Calculated properties

Compound	Space group	System	Functional	Remark	Result	measured
Ge3SiO8	C2/m	-	PBE0@PBE	-	calculated minimum direct energy gap 4.923 eV	-
51R-carborundum	-	+1.5% axial strain along [0001] at fixed cross-section	r2SCAN+rVV10	-	conduction-band effective mass 0.48 m_0	unstrained SiC (α, P63mc): electron mass 0.6 m_e (averaged effective mass)
CuPt-ordered In0.5Ga0.5Sb	No. 160	-	WC	-	volume per atom 32.2 Å^3/atom	-
2H-molybdenum(IV) telluride	No. 194	+1.5% isotropic strain within the (0001) plane	LDA	-	volume per atom 25.3 Å^3/atom	unstrained MoTe2 (P63/mmc): volume 24.96 Å³/atom (diffraction)
WC-type niobium mononitride	-	P = 4 GPa	PBEsol	-	ΔV/V0 -1.151 %	-
NbTi4N5 (niobium titanium nitride)	No. 166	-	AM05	-	N(E) within ~0.2 eV of EF 0.432 states/eV per atom	-
CsLuC2O6	No. 15	-	PBEsol	-	min. O–1NN distance 1.290 Å; d_max from O to its first coordination shell 1.294 Å	-
H-phase Ti2CS	-	-	rSCAN	doubtful: it includes the strain energy of another functional's geometry	enthalpy of formation -1.47 eV atom⁻¹	-
SnBi2Sb2Te7	No. 156	+2.4% (0001) biaxial strain, out-of-plane dimension fixed	rev-vdW-DF2	-	calculated minimum direct energy gap 0.152 eV	-
intermetallic Li2AuAgZn2	No. 187	-	rSCAN	doubtful: it includes the strain energy of another functional's geometry	enthalpy of formation -0.28 eV atom⁻¹	-
SnGe3Se2Te2	No. 12	-	r2SCAN	-	cell length a 13.89 Å; unit cell dimension b 4.164 Å; c 7.251 Å; crystal density 6.016 g/cm^3; average nearest-neighbor distance 2.842 Å; angle between the a and c axes of the conventional cell 99.39 °	-
Cu2NiSn	F-43m	at 10 GPa	r2SCAN	-	N(E) within ~0.2 eV of EF 0.345 states/eV per atom; mean Fermi velocity ⟨vF⟩ 9.260 10⁵ m/s	-